Simulation summary

With DFT-r2SCAN, we obtain for Ni3Sb [I4/mmm, no. 139] a cell volume per atom of 12.6 Å3/atom. In experiments on Ni3Sb (Pmmn), the volume is 13.02 Å³/atom (diffraction).
With DFT-r2SCAN, we obtain for CaNiPdP2 [I-4m2] a cell volume per atom of 15.4 Å3/atom.
With DFT-r2SCAN, we obtain for Na3Sm2(BO3)3 [Cm, no. 8] a cell volume per atom of 11.5 Å3/atom.
With DFT-r2SCAN, we obtain for YCuS2 [C2/m, no. 12] a cell volume per atom of 23.1 Å3/atom. Experimentally, YCuS2 (Pnma) has a volume of 21.06 Å³/atom (diffraction).